Computed values

We ran PBEsol on InBAl4N6 (space group Cm, No. 8) and found that its enthalpy of formation is -1.0 eV atom⁻¹.
We ran LDA on ScGaTe2H2 (space group Pmm2, No. 25) and found that its enthalpy of formation is -0.5 eV atom⁻¹.
When Li2ZrWO6 (space group R3, No. 146) is calculated with r2SCAN (remark: doubtful: it includes the strain energy of another functional's geometry), the enthalpy of formation is -2.8 eV atom⁻¹.
We ran PBE+U on GdYV2O8 (space group I-4m2, No. 119) and found that its enthalpy of formation is -3.2 eV atom⁻¹.
When TaTiC2 (space group P-6m2, No. 187) is calculated with PBEsol, the enthalpy of formation is -0.1 eV atom⁻¹.
We ran r2SCAN+D3(BJ) on InSe (space group R3m) and found that its enthalpy of formation is -0.7 eV atom⁻¹. When it is measured, the formation enthalpy is -118 kJ/mol (powder, 298 K, standard enthalpy from Barin's thermochemical tables).
When AuGaCl4 (space group C2/m, No. 12) is calculated with PBE+D3(BJ), the enthalpy of formation is -0.7 eV atom⁻¹.
We ran PET-OMat-S (machine-learned potential) on CoPt2Ni9 (space group P4/mmm, No. 123) and found that its enthalpy of formation is 0.0 eV atom⁻¹.
We ran PBEsol on Si3CGe2 (space group P3m1, No. 156) and found that its enthalpy of formation is 0.3 eV atom⁻¹.
We ran r2SCAN on ZrTi3VN5 (space group I4mm, No. 107) (remark: doubtful: it includes the strain energy of another functional's geometry) and found that its enthalpy of formation is -1.8 eV atom⁻¹.
We ran PBEsol on NiAgCu2 (space group P2, No. 3) and found that its enthalpy of formation is 0.1 eV atom⁻¹.
When YSc2InN4 (space group P4/mmm, No. 123) is calculated with MACE-MPA-0 (machine-learned potential), the enthalpy of formation is -1.3 eV atom⁻¹.
We ran PET-OMAD-S (machine-learned potential) on Sc2InN3 (space group C2/m, No. 12) and found that its enthalpy of formation is -1.3 eV atom⁻¹.
We ran PBE on Ti2MoN3 (space group Immm) and found that its enthalpy of formation is -1.2 eV atom⁻¹.
We ran PBE on SrCaZrTiO6 (space group P42/m, No. 84) and found that its enthalpy of formation is -3.2 eV atom⁻¹.
We ran WC on VCrB7C (space group Pm, No. 6) and found that its enthalpy of formation is -0.3 eV atom⁻¹.
When LaScPb (space group I4/mmm, No. 139) is calculated with PBEsol, the enthalpy of formation is -0.5 eV atom⁻¹.
When NbPtS2Se2 (space group P-6m2, No. 187) is calculated with rev-vdW-DF2, the enthalpy of formation is -0.6 eV atom⁻¹.
When Ge5Sn (space group P-62m, No. 189) is calculated with PBE, the enthalpy of formation is 0.0 eV atom⁻¹.
We ran PBEsol on Sn4SeS3 (space group Pm, No. 6) (remark: doubtful: it includes the strain energy of another functional's geometry) and found that its enthalpy of formation is -0.5 eV atom⁻¹.
We ran PBE+U on CaCo2B2O6 (space group I4cm) and found that its enthalpy of formation is -2.4 eV atom⁻¹.
When Sr4BiSb (space group Cmmm, No. 65) is calculated with MACE-MPA-0 (machine-learned potential), the enthalpy of formation is -0.8 eV atom⁻¹.
We ran MACE-MPA-0 (machine-learned potential) on Sr2TiSnO6 (space group P4/mcc, No. 124) and found that its enthalpy of formation is -2.8 eV atom⁻¹.
When NiPt2 (space group Fm-3m) is calculated with PBE, the enthalpy of formation is 0.2 eV atom⁻¹.
When Pb4S2SeTe (space group Pm, No. 6) is calculated with rev-vdW-DF2, the enthalpy of formation is -0.5 eV atom⁻¹.
When CoNi3Si4 (space group Pm, No. 6) is calculated with r2SCAN (remark: doubtful: it includes the strain energy of another functional's geometry), the enthalpy of formation is -0.5 eV atom⁻¹.
We ran PBE on LaNbInC (space group P63mc, No. 186) and found that its enthalpy of formation is -0.3 eV atom⁻¹.
We ran PET-OMat-S (machine-learned potential) on TaW2TiSe8 (space group Pmm2, No. 25) (remark: doubtful: it includes the strain energy of another functional's geometry) and found that its enthalpy of formation is -0.7 eV atom⁻¹.
When InGaS2 (space group R3m, No. 160) is calculated with PBE+D3(BJ), the enthalpy of formation is -0.6 eV atom⁻¹.
We ran PBEsol on Al3PSb2 (space group Imm2) and found that its enthalpy of formation is -0.2 eV atom⁻¹.
When NiCuAl4 (space group P4/mmm) is calculated with LDA (remark: doubtful: it includes the strain energy of another functional's geometry), the enthalpy of formation is -0.2 eV atom⁻¹.
We ran PBE on Zn4GeSiO8 (space group P3m1, No. 156) (remark: doubtful: it includes the strain energy of another functional's geometry) and found that its enthalpy of formation is -1.6 eV atom⁻¹.